Simulation summary

At the PBEsol+U+V (U and V by linear response) level, MgO3V [I4_1/amd, No. 141] (element: V) shows a largest moment of an atom by PBEsol+U+V of 0.72 μB. Measurements on AgNaO (I-4m2) find a volume of 17.37 Å³/atom (diffraction). According to DFT (r2SCAN), AgNaO [Cmme, No. 67] has a volume of 15.3 Å³ per atom. At the r2SCAN, of the electrons alone, at long wavelengths level, SnP4F2 [Pm] shows a refractive index of 2.929 and a birefringence of 1.213. According to DFT (r2SCAN), HgO6Os2 [Fd-3m, No. 227] has an energy of formation of -0.88 eV per atom. According to r2SCAN+rVV10, O8PSr3Ta [R3m, No. 160] has a volume of 14.1 Å³ per atom. At the derived from the RPA on formation and cohesion (on PBEsol's orbitals) level, CrN3Sr2 [P-1, No. 2] shows a formation energy per N atom by the RPA of -1.90 eV. According to DFT (r2SCAN), Co3S4Zn [I-42m, No. 121] has a largest atomic moment of 2.24 μB, a magnetisation of 0.00 T and a lead of parallel spins over the best other order of -161 meV per magnetic atom. At the hybrid DFT (HSE06) level, hexagonal lithium strontium phosphate shows a net moment of 0.00 μB per atom.